DFT results

Calculations on ordered Mg0.5Zn0.5O [Pmn2_1, #31] ((001) biaxial strain, ε = +1%) with DFT (PBEsol) yield a lattice constant a of 3.301 Å, a lattice constant b of 5.527 Å, a lattice constant c of 5.453 Å, a density of 4.062 g/cm³, a mean distance to the nearest neighbour of 1.953 Å and a shortest distance from O to its first shell of neighbours of 1.951 Å. Calculations on barium calcium titanium oxide (BaCaTi2O6) [P4/mmm, #123] (-2.4% biaxial strain parallel to (110), zero out-of-plane strain) with DFT (PBE) yield a calculated band gap of 1.87 eV. Calculations on HfTi2TaN4 [P3m1] with DFT (PBE) yield a density of states within about 0.4 eV of the Fermi level of 0.382 states/eV per atom. With PET-OMat-S (machine-learned potential), we obtain for ordered Ge0.25Si0.75 [Fmm2, #42] a volume of 22.3 Å³ per atom. With PBE+D3(BJ), we obtain for ordered GaTe0.125Se0.875 [P3m1, #156] (+1.5% uniaxial deformation along [11-20]) an energy relative to the unstrained cell of 1.297 meV/atom and a uniaxial stress, positive in tension of 1.174 GPa. Calculations on SnWO5 [Pm] (+1.5% shear strain between [001] and [010]) with DFT (PBEsol) (remark: doubtful: the cells may differ in a second way, such as a distortion that only some of them made, so their differences needn't come from the stated change) yield an energy relative to the unstrained cell of -0.947 meV/atom. Calculations on Cu4BiAs3S4 [Pm, #6] ((001) biaxial strain, ε = +0.8%) with SevenNet-l3i5 (machine-learned potential) yield an energy relative to the unstrained cell of 0.664 meV/atom and a mean in-plane stress, positive in tension of 0.635 GPa. With SevenNet-0 (machine-learned potential), we obtain for alpha-elemental gallium (+1% biaxial strain parallel to (100), zero out-of-plane strain) (remark: doubtful: it relaxed to a cell whose proportions differ from the given one's by over 8%) an energy relative to the unstrained cell of 0.948 meV/atom and a mean in-plane stress, positive in tension of 0.747 GPa. In experiments on YFe5 (P6/mmm), the volume is 13.90 Å³/atom (diffraction). With DFT (PBEsol), we obtain for the Y-Fe compound YFe5 [P6/mmm, #191] a volume of 13.5 Å³ per atom. In experiments on Mo0.5W0.5S2 (alloy, P63/mmc), the smallest direct gap is 1.85 eV (photoluminescence). Calculations on ordered Mo0.5W0.5S2 [P-6m2, #187] with DFT (r2SCAN) yield a calculated smallest direct gap of 1.665 eV. Calculations on cadmium tin oxide (CdSnO2) [P4mm, #99] (under an applied pressure of 1 GPa) with rev-vdW-DF2 yield a hole mass (harmonic mean over directions) of 0.664 m_e. Calculations on InSbSe2Te [R3m] (+1% biaxial strain in the (0001) plane) with PBEsol+D3(BJ) yield an energy relative to the unstrained cell of 1.157 meV/atom and a mean in-plane stress, positive in tension of 0.787 GPa.